Simulation summary

1. rhombohedral SrBi2O4 in R-3m, rhombohedral: LDA volume 18.4 Å³/atom
2. orthorhombic CdHg3S2TeSe in Amm2, orthorhombic: r2SCAN volume 29.1 Å³/atom
3. orthorhombic germanium(II) sulfide (GeS) in Imma, orthorhombic, P = 3 GPa: rev-vdW-DF2 volume 23.8 Å³/atom; vs measured: GeS (Pnma) at ambient pressure: volume = 20.48 Å³/atom (diffraction)
4. tetragonal AgCu2AsSe4 in I-42m, tetragonal: r2SCAN volume 22.8 Å³/atom
5. monoclinic Sb2AsTe in C2/m, monoclinic, P2/m chemical order, 50% hetero-pairs: r2SCAN volume 27.7 Å³/atom
6. tetragonal Ni2V2Si3Ge in P4mm, tetragonal: optPBE-vdW volume 12.7 Å³/atom
7. monoclinic AgBiSiSe4 in C2, monoclinic, C2 site ordering: PBEsol volume 26.5 Å³/atom
8. orthorhombic TiMoGe2Si2 in F222, orthorhombic: PET-OMat-S (machine-learned potential) volume 14.7 Å³/atom
9. BeHgGeSe4 in I-4: PBEsol+D3(BJ) volume 22.6 Å³/atom
10. monoclinic TiMo3W2PtAl in Pm, monoclinic: PBEsol volume 15.2 Å³/atom
11. orthorhombic chromium diarsenide (CrAs2) in Pnn2, orthorhombic: r2SCAN volume 17.7 Å³/atom
12. trigonal zinc(II) sulfide (ZnS) in P3m1, trigonal, under biaxial strain of -0.8% in the (11-20) plane: Stillinger-Weber (force field) volume 19.6 Å³/atom; vs measured: unstrained ZnS (4-layer polytype, P63mc): volume = 19.81 Å³/atom (diffraction)
13. cubic SrMoSe3 in Pm-3m, cubic: PET-MAD-S 1.6 (machine-learned potential) volume 24.8 Å³/atom
14. orthorhombic Hf3Ir2PdGaAl2 in Amm2, orthorhombic: LDA volume 16.4 Å³/atom
15. In4AlP5 in I-4m2: PET-OMat-S (machine-learned potential) volume 25.2 Å³/atom
16. triclinic C14H10N4O4 in P-1, triclinic, -0.8% strain applied along the [100] axis: PET-MAD-S 1.6+D3(BJ) (machine-learned potential) volume 10.3 Å³/atom; vs measured: unstrained C14H10N4O4 (P-1): volume = 10.53 Å³/atom (298 K, diffraction)
17. BaSrMgS2I2 in I4mm: PBEsol volume 29.6 Å³/atom
18. tetragonal MgCrSi4O10 in P4/ncc, tetragonal: r2SCAN volume 12.0 Å³/atom
19. orthorhombic Ti2AlSi2 in Immm, orthorhombic: GAM volume 14.0 Å³/atom
20. trigonal SrCu2GeSb2 in P-3m1, trigonal: PET-MAD-S 1.6 (machine-learned potential) volume 22.5 Å³/atom
21. CuAu-ordered silver indium diselenide: PBEsol volume 27.3 Å³/atom; vs measured: AgInSe2 (I-42d): volume = 27.00 Å³/atom (diffraction)
22. monoclinic Ca4HfPtO8 in P2/m, monoclinic, under biaxial strain of -1.5% in the (010) plane: r2SCAN volume 12.6 Å³/atom
23. monoclinic CrCu5 in C2/m, monoclinic: SevenNet-0 (machine-learned potential) volume 12.0 Å³/atom
24. trigonal Mo2V2STe7 in P3m1, trigonal: rev-vdW-DF2 volume 24.2 Å³/atom